Simulation summary

In the lab, unstrained SnBr2 (Pnma) shows a band gap of 3.5 eV (single crystal, 300 K, optical absorption).
Q: What does DD-r2SCANH give for SnBr<sub>2</sub> (space group Pnma, #62) (+1.5% uniaxial strain along [001])?
A: The computed VBM–CBM gap is 3.59 eV.

Q: What does DFT (r2SCAN) give for Ni<sub>6</sub>ZnPb (space group P-6m2, #187)?
A: The magnetic moment per atom is 0.21 μB per atom.